First-principles data

1. Cu3NbS3Se (R3m): DFT (LDA) calculated smallest direct gap 1.996 eV
2. B2NAs (P-4m2): DFT-HSE06 calculated smallest direct gap 0.675 eV
3. NbCaNO2 (P4mm, #99): DFT (LDA) calculated smallest direct gap 1.942 eV
4. orthorhombic GeS (Pnma): DFT-HSE06 calculated smallest direct gap 1.776 eV; vs experiment: smallest direct gap 1.7 eV (single crystal, 20 K, photoreflectance)
5. Ti2HfGeO8 (Cmmm, #65), in the unit cell of HfSn2GeO8: DD-RSH-CAM calculated smallest direct gap 4.094 eV
6. ordered Rb2PtSTe0.5Se0.5 (Cm, #8): DFT-HSE06 calculated smallest direct gap 2.530 eV, hole mass (harmonic mean over directions) 0.953 m_e
7. InGaAlBP4 (I-4): PBE0 calculated smallest direct gap 2.450 eV
8. In3P2Sb (Imm2, #44), in the unit cell of In3P2As: optB88-vdW (remark: doubtful: the gap is so narrow that the bands may be crossed or inverted) calculated smallest direct gap 0.019 eV
9. Ba2ZrSnN4 (I-4): DFT-HSE06 calculated smallest direct gap 3.086 eV
10. ordered Sc0.25Ga0.5Al0.25N (P2/m, #10): DFT (LDA) calculated smallest direct gap 1.997 eV
11. cadmium zinc tin selenide (CdZnSnSe4) (I-4, #82): HSEsol calculated smallest direct gap 1.680 eV
12. K2Na2TiTe4 (C222): HISS calculated smallest direct gap 2.543 eV
13. ordered Ga0.5Al0.5N (R-3m, #166): DFT-PBEsol calculated smallest direct gap 2.789 eV
14. magnesium tin oxide (MgSnO3) (P21/m, #11), in the unit cell of MgGeO3: HSE06+D3 calculated smallest direct gap 3.282 eV
15. yavapaiite-type HfBaP2O8: QSGW calculated smallest direct gap 9.068 eV
16. CaK2IBr3 (Cm, #8), +3% strain applied along the [010] axis: DD-RSH-CAM calculated smallest direct gap 6.304 eV
17. ZrSnO4 (I-4m2): DD-RSH-CAM calculated smallest direct gap 6.763 eV
18. CdZn5S4Te2 (P3m1), on the lattice of MgZn5S4Te2: HSE12s calculated smallest direct gap 0.511 eV
19. CuPtSbS2 (Cmc21, #36): DFT-HSE06 (remark: doubtful) calculated smallest direct gap 1.043 eV
20. La2MgSiO6 (I4/m, #87), (001) in-plane biaxial strain of -1.2%: mBEEF calculated smallest direct gap 4.298 eV
21. Mg4Cl3FAt4 (I-42m): DD-r2SCANH calculated smallest direct gap 3.516 eV
22. copper mercury aluminum telluride (CuHg2AlTe4) (I-4, #82): evGW@r2SCAN calculated smallest direct gap 0.721 eV
23. RbScTe2 (R-3m), +0.5% uniaxial strain along [1-100]: DFT-HSE06 calculated smallest direct gap 2.257 eV
24. ZnSrOTe (P63mc, #186): r2SCANh calculated smallest direct gap 3.034 eV